K3RuO4 in I-42m by DFT-r2SCAN -> spin polarisation of the current along its most favourable direction 0.0 %, largest altermagnetic splitting between spin-up and spin-down bands 0.00 eV, avg. altermagnetic splitting ΔE_avg 0.000 eV
Hg3Te2I2 in R32 by PBEsol, harmonic -> lowest non-acoustic phonon frequency at Γ using the PBEsol functional (negative values denote imaginary modes) -25 cm-1, highest Γ-point phonon frequency without LO-TO splitting (PBEsol) 184 cm-1, lowest phonon frequency at cell-doubling q-points (PBEsol, negative if imaginary) -27 cm-1, PBEsol frequency of the most unstable phonon mode (negative, or 0 if no mode is unstable) -27 cm-1, upper edge of the PBEsol phonon spectrum 184 cm-1
Lu4W3Mo3O24 in C2 by DFT-r2SCAN -> formation enthalpy -2.76 eV atom⁻¹
BeWO4 in I41/a, no spin by DFT-r2SCAN -> mass per unit volume 8.43 g/cm³, E_coh 6.23 eV atom⁻¹
Ba3P14 in P-3m1 by r2SCAN+rVV10 -> mass per unit volume 3.06 g/cm³, energy relative to competing phases 90 meV/atom, E_coh 3.85 eV atom⁻¹
Mg2HfO4 in Imma by r2SCAN+rVV10 -> volume per atom 11.6 Å³ per atom
CsCrF4 in P-62m by DFT-PBE -> mass per unit volume 3.98 g/cm³, energy relative to competing phases -23 meV/atom, E_coh 4.35 eV atom⁻¹
H2Si2CO3 in P21 by DFT-HSE06 -> volume per atom 11.7 Å³ per atom
Li2ThGe2 in P4/nmm, no spin by DFT-r2SCAN -> volume per atom 18.8 Å³ per atom
double perovskite LiBa2OsO6 by DFT-r2SCAN -> maximum local magnetic moment 0.44 μB, net magnetization 0.09 T, spin polarization ratio at the Fermi energy (absolute value) 93 %, energy gain of the FM state over the most stable alternative spin configuration 12 meV per magnetic atom
RbAlO2 in Cmce by DFT-PBE -> mass per unit volume 3.44 g/cm³, E_coh 5.10 eV atom⁻¹
Na2NiAlO4 in P-1 by r2SCAN+U -> calculated minimum direct energy gap 0.91 eV
Mg2CO4 in Fd-3m by DFT-r2SCAN -> formation enthalpy -1.88 eV atom⁻¹
tungsten sulfoselenide in Pnma by r2SCAN+rVV10 -> volume per atom 19.8 Å³ per atom
KNaLaNbO5 in P4/nmm by DFT-r2SCAN -> calculated minimum direct energy gap 4.11 eV
BaSrBi3 in Pnna by DFT-HSE06 -> calculated energy gap 0.00 eV
K2MnSe2 in Ibam by r2SCAN+rVV10 -> volume per atom 29.3 Å³ per atom; vs experimental value: volume = 30.44 Å³/atom (diffraction)
MgFeInTe4 in P3m1 by DFT-r2SCAN -> maximum local magnetic moment 3.49 μB, net magnetization 0.00 T
FeVO(AsO4) in C2/c by r2SCAN+U -> formation enthalpy -1.83 eV atom⁻¹
ferrous titanate in P-1 by r2SCAN+U -> mass per unit volume 4.74 g/cm³, energy relative to competing phases -18 meV/atom; vs experimental value: FeTiO3 (rhombohedral, R-3): density = 4.72 g/cm³ (298 K)
CaCr2As2 in I4/mmm by DFT-r2SCAN -> formation enthalpy -0.65 eV atom⁻¹
KVCl3 in Pnma by r2SCAN+U -> maximum local magnetic moment 2.45 μB, net magnetization 0.00 T, energy gain of the FM state over the most stable alternative spin configuration -90.9 meV per magnetic atom
KNa2CuGe4 in Pmmn by DFT-PBE -> formation enthalpy -0.17 eV atom⁻¹
LiBaBr3 in Pm-3m by r2SCAN+rVV10 -> net magnetization 0.00 Bohr magnetons per atom
CeFeRuB6 in Imm2 by DFT-r2SCAN -> formation enthalpy -0.48 eV atom⁻¹
Ca2Rh3Ga in R-3m by DFT-r2SCAN -> mass per unit volume 7.18 g/cm³, energy relative to competing phases -51 meV/atom, E_coh 4.53 eV atom⁻¹, electronic density of states at the Fermi level N(EF) 0.41 per eV per atom
wurtz-stannite AgCd2GaSe4 by r2SCAN+rVV10 -> formation enthalpy -0.62 eV atom⁻¹
Ca5SiSb2 in R-3m by DFT-HSE06 -> calculated minimum direct energy gap 1.63 eV
lanthanum metaborate in P2_1 by DFT-r2SCAN -> shear modulus of elasticity 118 GPa, Young's modulus E 284 GPa
SrNi2(PO4)2·2H2O in C2/m by r2SCAN+U -> formation enthalpy -2.02 eV atom⁻¹
PbThF6 in P-6m2 by r2SCAN+rVV10 -> formation enthalpy -3.73 eV atom⁻¹
KLaFe2O5 in P4/mmm by r2SCAN+U -> calculated energy gap 2.15 eV